1. SnCO4 (space group C2, no. 5): MACE-MPA-0+D3(BJ) (machine-learned potential) ΔEf -1.44 eV/atom
2. Sr2AlTaO6 (space group P4/mmm): revPBE (remark: doubtful: it includes the strain energy of another functional's geometry) ΔEf -2.81 eV/atom
3. In2AlGaP3As (space group Amm2, no. 38): PET-OMat-S+D3(BJ) (machine-learned potential) ΔEf -0.29 eV/atom
4. Ba2Sc4HfZrO12 (space group Pm, no. 6): DFT-PBEsol ΔEf -3.40 eV/atom
5. LaGaO3 (space group Pm-3m): DFT (LDA) (remark: doubtful: it includes the strain energy of another functional's geometry) ΔEf -2.98 eV/atom
6. tetragonal zirconium(IV) oxide: DFT (LDA) ΔEf -4.02 eV/atom; vs lab value: ZrO2 (baddeleyite, P21/c): formation enthalpy -1100.6 kJ/mol
7. Be-Er-V compound Be8ErV4 (space group I4/mmm, no. 139): DFT-PBE ΔEf 0.16 eV/atom
8. hafnium tantalum tungsten carbide (HfTa2WC4) (space group R3m, no. 160): DFT-PBEsol ΔEf -0.59 eV/atom
9. Ag-Cu-Sn compound Ag2CuSn (space group Pmm2, no. 25): RPBE ΔEf 0.06 eV/atom
10. Li2SbOF5 (space group P3_1, no. 144): DFT (LDA) (remark: doubtful: it includes the strain energy of another functional's geometry) ΔEf -2.61 eV/atom
11. Nb3Mo2N5 (space group C2/m): PET-OMat-S (machine-learned potential) ΔEf -0.66 eV/atom
12. cubic strontium zirconium trioxide: DFT-r2SCAN ΔEf -3.60 eV/atom; vs lab value: SrZrO3 (Pnma): formation enthalpy -1767.3 kJ/mol, or -3.6634 eV/atom (298 K)
13. Sn2TiGeS4Se4 (space group C2, no. 5): DFT-r2SCAN ΔEf -0.57 eV/atom
14. rhodium(IV) oxide (space group Fm-3m, no. 225): DFT-PBEsol (remark: doubtful) ΔEf -0.65 eV/atom; vs lab value: RhO2 (P42/mnm): formation enthalpy -244.9 kJ/mol, or -0.8462 eV/atom (powder, 298.15 K, solid-state EMF cell)
15. BaAl2SnO6 (space group P4/mmm): RPBE (remark: doubtful: it includes the strain energy of another functional's geometry) ΔEf -1.92 eV/atom
16. silver zirconium sulfide (AgZrS2) (space group R3m, no. 160): SevenNet-l3i5 (machine-learned potential) ΔEf -0.93 eV/atom
17. ordered Ta1.5Nb1.5Si (space group R32, no. 155): DFT-PBEsol ΔEf -0.36 eV/atom
18. CsAuSe (space group Cmcm): DFT-PBE (remark: doubtful: it includes the strain energy of another functional's geometry) ΔEf -0.78 eV/atom
19. NbRh3 (space group Pm-3m): DFT-PBEsol ΔEf -0.55 eV/atom
20. SnSi4CGe4 (space group R3m): DFT-PBEsol ΔEf 0.29 eV/atom
21. Ba2HgO3 (space group C2/c): DFT-r2SCAN (remark: doubtful: it includes the strain energy of another functional's geometry) ΔEf -1.96 eV/atom
22. titanium hafnium niobium oxide (TiHf2NbO8) (space group P2, no. 3): RPBE (remark: doubtful: it includes the strain energy of another functional's geometry) ΔEf -3.01 eV/atom
23. molybdenum rhenium sulfide (MoReS4) (space group P-6m2, no. 187): DFT-PBE (remark: doubtful: it includes the strain energy of another functional's geometry) ΔEf -0.59 eV/atom
24. Fe-Ir-Sn compound FeIr2Sn3 (space group Cmmm, no. 65): DFT-r2SCAN (remark: doubtful: it includes the strain energy of another functional's geometry) ΔEf -0.09 eV/atom